First-principles data

Within PET-OMAD-S (machine-learned potential), Y2Sc2InN5 [R3m, rhombohedral] is found to have a modulus of rigidity (Hill average) of 111.3 GPa, an E_Hill of 276.4 GPa, a C11 of 340.9 GPa, a C12 of 103.4 GPa, a C13 of 92.68 GPa and a C33 of 343.1 GPa.
Within rigid-ion Morse (force field), MgO is found to have a modulus of rigidity (Hill average) of 101.0 GPa, an E_Hill of 252.6 GPa, a C11 of 295.4 GPa, a C12 of 105.2 GPa, a C44 of 105.1 GPa and a Poisson's ratio (Hill) of 0.250. When it is measured, the shear modulus is 129.4 GPa (periclase), the Young's modulus is 332 GPa (298 K, Irtran 5), the C11 is 289.2 GPa (single crystal, 298 K), the C12 is 91 GPa (rock-salt), the C44 is 148 GPa (single crystal, 293 K, ultrasonic) and the Poisson's ratio is 0.18 (295 K, Voigt-Reuss-Hill average of measured elastic constants).
Within MACE-MPA-0 (machine-learned potential), TaSi3C4 [P3m1, trigonal] is found to have a modulus of rigidity (Hill average) of 92.37 GPa, an E_Hill of 239.1 GPa, a C11 of 346.1 GPa, a C12 of 114.9 GPa, a C13 of 116.5 GPa and a C33 of 353.6 GPa.
InGaNAs [R3m] was studied in MACE-MPA-0 (machine-learned potential), where its modulus of rigidity (Hill average) equals 28.93 GPa, its E_Hill equals 76.68 GPa, its C11 equals 129.8 GPa, its C12 equals 52.88 GPa, its C13 equals 42.11 GPa and its C33 equals 125.6 GPa.
Ti4MoC5 [R-3m, rhombohedral] was studied in GFN1-xTB (tight binding), where its modulus of rigidity (Hill average) equals 128.0 GPa, its E_Hill equals 325.0 GPa, its C11 equals 415.5 GPa, its C12 equals 151.6 GPa, its C13 equals 152.3 GPa and its C33 equals 372.8 GPa.
Within SevenNet-l3i5+D3(BJ) (machine-learned potential), Al4Te2SeS [P3m1] is found to have a modulus of rigidity (Hill average) of 10.87 GPa, an E_Hill of 28.68 GPa, a C11 of 62.29 GPa, a C12 of 24.67 GPa, a C13 of 13.82 GPa and a C33 of 29.81 GPa.
BaCl2 [P-62m, hexagonal] was studied in PBE+D3(BJ), where its modulus of rigidity (Hill average) equals 15.30 GPa, its E_Hill equals 40.28 GPa, its energy relative to the Pnma phase equals 3.22 meV/atom, its Poisson's ratio (Hill) equals 0.317 and its v_L (polycrystal) equals 3.785 km/s.
Within MACE-MPA-0+D3(BJ) (machine-learned potential), HfPtS4 [P2/m, monoclinic] is found to have a modulus of rigidity (Hill average) of 23.06 GPa, an E_Hill of 59.91 GPa and a Poisson's ratio (Hill) of 0.299.
Within PET-OMAD-S (machine-learned potential), Ga2BSbAs2 [P3m1, trigonal] is found to have a modulus of rigidity (Hill average) of 43.64 GPa, an E_Hill of 109.3 GPa, a C11 of 138.2 GPa, a C12 of 42.42 GPa, a C13 of 36.14 GPa and a C33 of 156.3 GPa.
Cu2O [Pn-3m, cubic] was studied in PBE+D3(BJ), where its modulus of rigidity (Hill average) equals 4.89 GPa, its E_Hill equals 14.46 GPa, its C11 equals 124.1 GPa, its C12 equals 111.7 GPa and its C44 equals 4.17 GPa. As measured, it has a shear modulus of 10.3 GPa (Cu2O type, 293 K, Hill average from single-crystal elastic constants, ultrasonic pulse), a Young's modulus of 30.12 GPa (cuprite), a C11 of 121 GPa (cuprite, simple cubic, quoted earlier experiment), a C12 of 105 GPa (cuprite, simple cubic, quoted earlier experiment) and a C44 of 12.1 GPa (pulse-echo).
GaTaC2 [P3m1, trigonal] was studied in PET-OMAD-S (machine-learned potential), where its modulus of rigidity (Hill average) equals 50.61 GPa, its E_Hill equals 137.3 GPa, its C11 equals 258.8 GPa, its C12 equals 142.2 GPa, its C13 equals 103.0 GPa and its C33 equals 232.1 GPa.
La2PdNiGa4 [Amm2, orthorhombic] was studied in PET-OMat-S (machine-learned potential), where its modulus of rigidity (Hill average) equals 32.30 GPa and its E_Hill equals 85.35 GPa.